| Formula | Symmetry | System | Theory | Volume per atom [Å³ per atom] | experimental value |
|---|---|---|---|---|---|
| Mg3 O12 Sr3 Te2 | Ia3̄d | - | r2SCAN+rVV10 | 13.3 | - |
| Ni2 O4 Si1 | Fd3̄m | - | r2SCAN+U | 9.3 | volume 9.30 Å³/atom (293 K, diffraction) |
| AgAuSe | C2/m | - | r2SCAN meta-GGA | 22.3 | - |
| Co1 Ge3 Ni5 | P6₃/mcm | - | r2SCAN meta-GGA | 11.5 | - |
| Fe2 Ga1 Pa1 | Fm3̄m | - | r2SCAN meta-GGA | 16.1 | - |
| Cu4TiTe4 | P-43m | - | r2SCANh | 23.9 | - |
| Ga2 Pt3 Si4 | I4/mmm | - | r2SCAN meta-GGA | 16.4 | - |
| C2 Ti1 W1 | R3m | - | DFT (PBEsol) | 10.1 | - |
| Al4 Ba1 Ir4 | P4/nmm | - | r2SCAN+rVV10 | 17.1 | - |
| Ca5 Ga18 La6 O6 Pd1 S36 | P1 | - | HSE06 hybrid DFT | 22.0 | - |
| Ni2As | Cmc21 | - | r2SCAN meta-GGA | 12.2 | - |
| LiAuF6 | R-3 | - | r2SCAN+rVV10 | 11.6 | - |
| Al1 Ge1 Ni1 | F4̄3m | - | DFT (PBEsol) | 14.5 | - |
| Ba1 Rh2 Zn2 | I4/mmm | - | r2SCAN meta-GGA | 19.9 | - |
| B2 CoBe | - | treated as non-magnetic | r2SCAN meta-GGA | 8.5 | CoBe (Pm-3m): volume 8.85 Å³/atom (diffraction) |
| Li2Cr2O7 | Fdd2 | - | r2SCAN+rVV10 | 12.2 | - |
| Pd2 Rh1 Se1 Te2 | Pnma | - | DFT (PBEsol) | 19.6 | - |
| Cs2Zr27Bi18N18 | C2/m | - | r2SCAN meta-GGA | 22.6 | - |
| Cu1 La1 Ni2 Se1 Si5 Y2 | Pmmn | - | r2SCAN meta-GGA | 17.6 | - |
| Cd1 S1 | Cmmm | - | r2SCAN meta-GGA | 22.5 | Cd1 S1 (F-43m): volume 24.81 Å³/atom (diffraction) |
| C4 Rb1 Se8 Ta8 | P3̄m1 | - | r2SCAN meta-GGA | 21.5 | - |
| Hf5 N8 Sc1 | C2/m | - | r2SCAN meta-GGA | 13.1 | - |
| TlAt | Fm-3m | - | HSE06 hybrid DFT | 46.9 | - |
| tetrarooseveltite (BiAsO₄) | - | - | r2SCAN meta-GGA | 12.7 | volume 12.58 Å³/atom (diffraction) |
| Al1 As4 Ga2 In1 | I4̄2m | - | r2SCAN+rVV10 | 23.9 | - |
| Er2 K3 O12 P3 | C2/c | - | r2SCAN meta-GGA | 14.9 | - |
| KCuZrSe3 | Cmcm | - | r2SCAN+rVV10 | 23.7 | - |
| Al1 Ga1 Mo1 | I4₁/amd | - | r2SCAN meta-GGA | 15.0 | - |
| O6 Pd2 Se1 Te1 | Pm | - | r2SCAN+rVV10 | 15.1 | - |
| K1 S12 Ta1 W5 | Pm | - | r2SCAN+rVV10 | 22.8 | - |
| N1 Sb3 Th1 | P4/nmm | - | r2SCAN+rVV10 | 25.4 | - |
| Cu1 Li15 Nb2 O15 | C2/m | - | r2SCAN meta-GGA | 9.3 | - |